compound  space group  method  remark  average volume per atom [A^3/atom]  experiment
KN3  R-3m, No. 166  hybrid DFT (HSE06)  -  20.9  KN3 (I4/mcm): volume 16.62 Å³/atom (diffraction)
Nb6CP2  C2/m, No. 12  DFT (r2SCAN)  -  15.2  -
Mg4RhCu  I422, No. 97  DFT (r2SCAN)  -  17.9  -
SrVAlS4  P4/nbm, No. 125  HISS  -  24.1  -
LiCdInSe3  Cm, No. 8  DFT (r2SCAN)  -  27.1  -
MgZn2Al2  I4/mmm, No. 139  DFT (PBEsol)  -  17.4  -
Cu4Co2SiGeO10  Cm  DFT (PBEsol)  doubtful  11.3  -
AgHg2GaS2Se2  Cm, No. 8  DFT (r2SCAN)  -  25.5  -
Ca4AuZn  P4/mmm, No. 123  DFT (PBEsol)  -  28.7  -
SrCaMgP2  Cmc21  r²SCAN+D3(BJ)  -  24.4  -
Mg2MnGaN4  Pmn2_1, No. 31  PET-OMat-S (machine-learned potential)  -  12.0  -
Hf3ZrZn2In5  Pm  r²SCAN+SOC  -  20.4  -
GaAl3P2As2  Amm2, No. 38  DFT (PBEsol)  -  21.6  -
NbNiGe  Pnma, No. 62  DFT (r2SCAN)  -  14.1  -
AlIn3Se10  P1, No. 1  rev-vdW-DF2  -  27.0  -
AgCuAl  P2_1/m, No. 11  DFT (PBEsol)  -  14.2  -
Cd2AlIn3O8  R-3m, No. 166  hybrid DFT (HSE06)  -  13.0  -
SrPtGa2Si  Fmm2, No. 42  DFT (PBEsol)  -  19.6  -
PtAg2Cu4  R3m, No. 160  MACE-MPA-0 (machine-learned potential)  -  14.4  -
Ta3W5  P4/mmm, No. 123  PET-MAD-S 1.6 (machine-learned potential)  -  16.6  -
Li2Mg3CdSc2Te8  C2  DFT (PBEsol)  -  33.1  -
ScNi  Pm-3m  DFT (r2SCAN)  -  15.6  volume 15.94 Å³/atom (diffraction)
Zn2SnS4  P-42m, No. 111  revTPSS  -  21.8  -
GeSb2Se2Te2  R-3m, No. 166  DFT (r2SCAN)  -  27.3  -
TaAu5  P4/mmm, No. 123  PET-OMAD-S (machine-learned potential)  -  17.0  -
A15 V3Rh  -  DFT (PBEsol)  -  13.1  volume 13.54 Å³/atom (diffraction)
SrSO3  P2_1/m, No. 11  DFT (r2SCAN)  -  14.1  -
Be2SbN3  Cmc2_1, No. 36  r²SCANh  -  9.6  -
Mo3WPt8  Immm  DFT (PBEsol)  -  15.1  -
brownmillerite-type Ca2Al2O5  -  DFT (PBEsol)  -  11.3  -
TiAgCuAl  P4mm, No. 99  PET-OMAD-S (machine-learned potential)  -  14.7  -
WMo2CrC4  Imm2, No. 44  DFT (PBEsol)  -  9.7  -